Computed values

We ran GGA-PBEsol on MgCu2SnTe4 in I-4, No. 82 (-1% axial strain in the [001] direction) and found that its volume is 29.2 Å³/atom. When wurtzite zinc sulfide in P63mc, No. 186 is calculated with DFT-LDA, the lowest optical phonon at the zone centre (negative if imaginary) is 70.91 cm⁻¹. As measured, unstrained TaNO (C2/m) has an optical gap of 2.15 eV (roughly, at an unstated temperature). When gamma-TaNO ((001) in-plane biaxial strain of +3%, no out-of-plane cell relaxation) is calculated with GGA-PBEsol, the calculated band gap is 2.17 eV. When K2SBr3I3 in R3m is calculated with PET-OMat-S (machine-learned potential), the lowest optical phonon at the zone centre (negative if imaginary) is -28.10 cm⁻¹.